Calculated properties

Task: estimate the vdW-DF2 result for MnFeCoNi (space group Pmm2).
Answer: net magnetization 0.00 μ_B/atom
Experimentally, MnFeCoNi (fcc, Fm-3m) has a saturation moment per atom of 0.19 μB (as-cast, not at 0 K).

Task: estimate the rSCAN result for Zn₃SeTe₂ (space group P3m1).
Answer: average volume per atom 26.4 Å³/atom

Q: What does r2SCAN give for YSc₂N₃ (space group Immm) (at 8 GPa)?
A: The average volume per atom is 12.1 Å³/atom.

Task: estimate the r2SCAN result for In₆GaNAs₆ (space group R3m).
Answer: ΔHf -0.18 eV/atom

Q: What does PBEsol give for ZrTiSi4 (space group Amm2) (+1% biaxial strain in the (001) plane)?
A: The average volume per atom is 15.3 Å³/atom.

Q: What does PBE give for HfZr2VN4 (space group P4mm) (+1% biaxial strain in the (001) plane)?
A: The cell parameter a is 3.224 angstrom, the c lattice constant is 8.934 angstrom, the theoretical density is 8.370 g/cm3, the average nearest-neighbour interatomic distance is 2.174 angstrom, the shortest Zr–neighbor distance in the first coordination shell is 2.149 angstrom and the distance from zirconium to the furthest atom in its first coordination sphere is 2.371 angstrom.

Q: What does rigid-ion Morse (force field) give for NiO (space group R-3m) (+1.5% uniaxial strain along [11-20])?
A: The average volume per atom is 9.3 Å³/atom.
As measured, unstrained NiO (Fm-3m) has a volume of 9.08 Å³/atom (diffraction).

Q: What does HSE06@PBE give for MgSnAs2 (space group I-42d) (on the lattice of MgGeAs2)?
A: The calculated Eg is 1.63 eV.